PBEsol gives BeZnSi2P4 [Aem2] a ΔE relative to the I-4 configuration of 38.86 meV atom⁻¹.
LAK predicts that Hf4Ga2GeC [P-3m1] has a near-Fermi-level density of states (DOS, window half-width ≈ 0.2 eV) of 0.552 states/eV per atom.
HSE06 predicts that TiMo2SSe5 [P3m1] (remark: doubtful: it includes the strain energy of another functional's geometry) has a ΔHf of -0.7 eV/atom.
r2SCAN predicts that Ge3Si [P21/m] (+2% biaxial strain in the (001) plane) has an E(ε) − E(0) of 9.751 meV atom⁻¹ and a mean biaxial stress (tension positive) of 3.568 GPa.
PBEsol predicts that Ir3Ni2Cu [P3m1] has a near-Fermi-level density of states (DOS, window half-width ≈ 0.2 eV) of 1.357 states/eV per atom.
PBEsol gives the Ni-Pt-Cu compound Ni4Pt4Cu [I4/mmm] (+1.5% (110) biaxial strain) a near-Fermi-level density of states (DOS, window half-width ≈ 0.2 eV) of 1.662 states/eV per atom, a near-EF spin polarization of -53.24 %, a largest local magnetic moment (spin contribution) of 0.632 μB, an E(ε) − E(0) of 4.005 meV atom⁻¹ and a mean biaxial stress (tension positive) of 3.176 GPa.
HSE06 gives SrInAgSSe2 [Cmcm] a theoretical smallest valence-to-conduction band gap at the same k-point of 1.247 eV.
PBEsol gives Cu2Si3 [P-3m1] a theoretical band gap of 0.0 eV.
HSEsol predicts that a sheet of SnInBiTe4 (+3% uniaxial strain along a shortest lattice vector) (remark: doubtful) has an ionization potential (IP) of 5.1 eV.
vdW-DF-cx predicts that the Cd-Y-Fe compound Cd3Y4Fe2 [P2/m] (ferromagnetic) has a magnetization M of 0.3 μ_B/atom.
GFN1-xTB (tight binding) gives NbMo3Se7Te [P3m1] ((0001) plane strained biaxially by +2%, remaining dimensions unchanged) (remark: doubtful: the average over energy may be far from the value at the Fermi level itself, and can even change the other way) a near-Fermi-level density of states (DOS, window half-width ≈ 0.4 eV) of 0.348 states/eV per atom.
PBEsol gives the hafnium silver zinc fluoride Hf2Ag2ZnF14 [C2/m] a theoretical smallest valence-to-conduction band gap at the same k-point of 0.781 eV.
PBEsol predicts that NpF4 (neptunium tetrafluoride) [I4_1/amd] has a ρ of 6.647 g/cm^3, a mean nearest-neighbor separation of 2.185 Å, an a of 6.951 Å, a unit cell dimension c of 6.474 Å and a mean distance between the fluorine site and the 4 closest atoms of 2.396 Å. In experiments on NpF4 (monoclinic, ZrF4 type, C2/c), the density is 6.8 g/cm³.
r2SCAN gives the yttrium scandium indium nitride YSc2In2N5 [R3m] a ΔHf of -1.2 eV/atom.
SG4 predicts that NbPtCu4 [F-43m] (+1.2% biaxial strain in the (001) plane) has a near-Fermi-level density of states (DOS, window half-width ≈ 0.2 eV) of 0.597 states/eV per atom, an E(ε) − E(0) of 3.597 meV atom⁻¹ and a mean biaxial stress (tension positive) of 4.012 GPa.
r²SCAN+D3(BJ) gives C9H3BCl4F2N2 [P-1] (at p = 1.5 GPa) a theoretical band gap of 1.6 eV.
PBEsol gives FeBiO3 [Pm-3m] (remark: not the ground state) a largest local magnetic moment (spin contribution) of 3.526 μB. Experimentally, FeBiO3 (R3c) has an ordered moment of 3.75 μB (for Fe).
HSE03 gives K3VTe4 [I-43m] a theoretical smallest valence-to-conduction band gap at the same k-point of 1.199 eV.
r2SCAN predicts that Cu3Au-type Ni3In (ferromagnetic) has an atomic volume of 13 Å³ per atom.
PBEsol predicts that MgAlInS2Te2 [C2] (fixed CdAlInS2Te2 cell) (remark: doubtful) has a harmonic average of the effective mass of holes over crystal directions of 0.394 m0.
PET-MAD-S 1.6 (machine-learned potential) gives cubic niobium stannide (remark: doubtful: the cell is unstable against strain in DFT) a Hill shear modulus of 53.49 GPa, a Young's modulus (Voigt–Reuss–Hill average) of 141.9 GPa, an elastic modulus C11 of 221.5 GPa, an elastic modulus C12 of 94.16 GPa, an elastic modulus C44 of 47.61 GPa and a Poisson's ratio (Voigt–Reuss–Hill average) of 0.327. Experimentally, it has a Young's modulus of 130 GPa (A15, polycrystal, 300 K, reacted layer, about 1-2 at.% Cu, slightly Sn-poor, vibrating reed), a C11 of 253.8 GPa (single crystal, 300 K, 24.5 at.% Sn, ultrasonic), a C12 of 112.4 GPa (single crystal, 300 K, ultrasonic velocity) and a C44 of 40.8 GPa (A15).
r2SCAN predicts that the Pd-Au-Sn compound Pd12AuSn3 [P4/mmm] (-2% strain applied along the [001] axis) has an atomic volume of 16 Å³ per atom.
LDA predicts that the Mg-Pd-Cu compound MgPd3Cu2 [P-3m1] (+4.5% (10-10) biaxial strain) has an E(ε) − E(0) of 36.49 meV atom⁻¹ and a mean biaxial stress (tension positive) of 9.345 GPa.
vdW-DF3-opt2 gives AgCu2I4 [P-42m] (-1% biaxial strain in the (110) plane) a near-Fermi-level density of states (DOS, window half-width ≈ 0.2 eV) of 0.759 states/eV per atom.